DFT results

- Ba6O2Sb3 (I4/mmm): DFT (r2SCAN) heat of formation -1.82 eV atom⁻¹
- KRh2Sn (P6_3/mmc): DFT (r2SCAN) heat of formation -0.05 eV atom⁻¹
- CaPt4In6 (I-42m): DFT (r2SCAN) heat of formation -0.68 eV atom⁻¹
- Al2GeN4Zn (Pmn2_1): hybrid DFT (HSE06) heat of formation -0.89 eV atom⁻¹
- chalcopyrite As2BeSi (I-42d): DFT (r2SCAN) heat of formation -0.29 eV atom⁻¹
- C15 YIr2 (Fd-3m): DFT (PBEsol) heat of formation -0.79 eV atom⁻¹ [expt.: formation enthalpy = -178 kJ/mol (give or take 0.029, by direct-synthesis calorimetry)]
- C4N10O2 (P2_1/c): r²SCAN+rVV10 heat of formation 0.30 eV atom⁻¹
- HgS3Sr2 (Fdd2): DFT (r2SCAN) heat of formation -1.61 eV atom⁻¹
- PbCuO2 (Imma): DFT (r2SCAN) heat of formation -0.97 eV atom⁻¹
- As2CdSr2 (Cmc2_1): HSE06+D3 heat of formation -1.12 eV atom⁻¹
- MoNi2Rh (Pmm2): DFT (r2SCAN) heat of formation -0.10 eV atom⁻¹
- HfRh3B (Pm-3m): DFT (r2SCAN) heat of formation -0.82 eV atom⁻¹
- Cl40PbTl24Zn7 (I-4m2): HSEsol heat of formation -1.13 eV atom⁻¹
- O8RbSn4 (I4/m): DFT (r2SCAN) heat of formation -1.78 eV atom⁻¹
- Mg2O9V4 (C2/c): DFT (r2SCAN) heat of formation -2.74 eV atom⁻¹
- HfTe3Tl2 (P2_1/m): DFT (r2SCAN) heat of formation -0.69 eV atom⁻¹
- LaO11Sr2Ta3 (Immm): hybrid DFT (HSE06) heat of formation -3.21 eV atom⁻¹
- Zn4Fe4Rh3TiO16 (P-1): r²SCAN+U heat of formation -1.69 eV atom⁻¹
- Hf5NiSn3 (P6_3/mcm): DFT (LDA) heat of formation -0.50 eV atom⁻¹
- Cu3S4V (P-43m): hybrid DFT (HSE06) heat of formation -0.72 eV atom⁻¹
- AlLiMgSe3 (Cc): DFT (r2SCAN) heat of formation -1.32 eV atom⁻¹
- YZn3P3 (Cmcm), no spin: DFT (r2SCAN) heat of formation -0.75 eV atom⁻¹
- Ba17Ca9CrO27 (Cm): PBE0 heat of formation -2.61 eV atom⁻¹
- melilite-type Ba2CuGe2O7: hybrid DFT (HSE06) heat of formation -2.09 eV atom⁻¹
- Nb3Be3B (Fd-3m): DFT (r2SCAN) heat of formation -0.16 eV atom⁻¹
- Ba3MgTl (Pmc2_1): r²SCAN+rVV10 heat of formation -0.22 eV atom⁻¹
- HfP2Sr (R-3m): hybrid DFT (HSE06) heat of formation -1.35 eV atom⁻¹
- Au3Cs2Sn2 (P2_1/c): DFT (r2SCAN) heat of formation -0.36 eV atom⁻¹
- Pb15Zr16GeO48 (Imm2): hybrid DFT (HSE06) heat of formation -2.52 eV atom⁻¹
- MgRu2W (Fm-3m): DFT (r2SCAN) heat of formation -0.18 eV atom⁻¹
- Co3Fe2Ge (P-3m1): DFT (r2SCAN) heat of formation -0.20 eV atom⁻¹
- HfPd6Ta (P4/mmm): DFT (r2SCAN) heat of formation -0.65 eV atom⁻¹